{"formula": "tetragonal SrMn₂Sn₂", "sg": "I4/mmm", "xc": "SCAN+rVV10", "magnetic moment per atom [μB per atom]": 0.00}
{"formula": "cubic SmRh₃C", "sg": "Pm3̄m", "xc": "PBEsol+SOC", "magnetic moment per atom [μB per atom]": 1.02}
{"formula": "cubic Hf₃MoCN₃", "sg": "Pm3̄m", "xc": "HSE06 hybrid DFT", "magnetic moment per atom [μB per atom]": 0.24}
{"formula": "orthorhombic IrPdO₄", "sg": "Cmmm", "xc": "HSE06 hybrid DFT", "magnetic moment per atom [μB per atom]": 0.22}
{"formula": "Mn2FeGa", "sg": "F-43m", "case": "-3% biaxial strain in the (001) plane", "xc": "r2SCAN meta-GGA", "remark": "doubtful", "magnetic moment per atom [μB per atom]": 2.05, "experiment": "unstrained Mn2FeGa (tetragonal Heusler (D0_22-type), I4/mmm): saturation moment per atom 0.1775 μB (5 K, magnetometry)"}
{"formula": "Sr2CrSbO6", "sg": "C2/m", "xc": "LDA+U", "magnetic moment per atom [μB per atom]": 0.30}
{"formula": "LiNi2IO6", "sg": "R3", "xc": "CAM-B3LYP", "magnetic moment per atom [μB per atom]": 0.00}
{"formula": "tetragonal TaFeRu₂", "sg": "P4/mmm", "xc": "PBEsol+SOC", "magnetic moment per atom [μB per atom]": 0.44}
{"formula": "rhombohedral ZnCrF₆", "sg": "R3̄", "xc": "HSE06 hybrid DFT", "magnetic moment per atom [μB per atom]": 0.25}
{"formula": "tetragonal CoAg₇", "sg": "I4/mmm", "case": "at the lattice parameters of CoPd₇", "xc": "DFT (PBEsol)", "magnetic moment per atom [μB per atom]": 0.17}
{"formula": "monoclinic Fe₂Pt₃Ni", "sg": "C2/m", "xc": "WC", "magnetic moment per atom [μB per atom]": 1.27}
{"formula": "cubic ZrIrCoAl", "sg": "F4̄3m", "xc": "DFT (PBEsol)", "magnetic moment per atom [μB per atom]": 0.25}
{"formula": "rhombohedral CaCuF₆", "sg": "R3̄", "case": "+1.6% (0001) biaxial strain", "xc": "DFT-LDA", "magnetic moment per atom [μB per atom]": 0.12}
{"formula": "monoclinic NiC₂N₂SeS", "sg": "Cm", "case": "uniaxially strained by -1.5% along [010]", "xc": "HISS", "magnetic moment per atom [μB per atom]": 0.29}
{"formula": "tetragonal Sr₂MnSeO₆", "sg": "I4/m", "xc": "r2SCAN meta-GGA", "remark": "not the ground state", "magnetic moment per atom [μB per atom]": 0.30}
{"formula": "cubic dicobalt silicide", "sg": "Fm3̄m", "xc": "r2SCAN+SOC", "magnetic moment per atom [μB per atom]": 0.30}